DFT results

With r2SCAN+rVV10, we obtain for Cu2NiSnO4 (P2/m) a calculated maximum bandgap in the neighbourhood of the Fermi energy of 0.875 eV and a calculated HOMO-LUMO gap of 0.875 eV.
Calculations on Ir_Nb in wolframite-type ScNbO4 (1 of 4 replaced) with vdW-DF-C09 yield a calculated maximum bandgap in the neighbourhood of the Fermi energy of 1.607 eV and a calculated HOMO-LUMO gap of 0.000 eV. When undoped ScNbO4 (monoclinic wolframite-type, P2/c) is measured, the band gap is 4.8 eV (powder, UV-vis diffuse reflectance).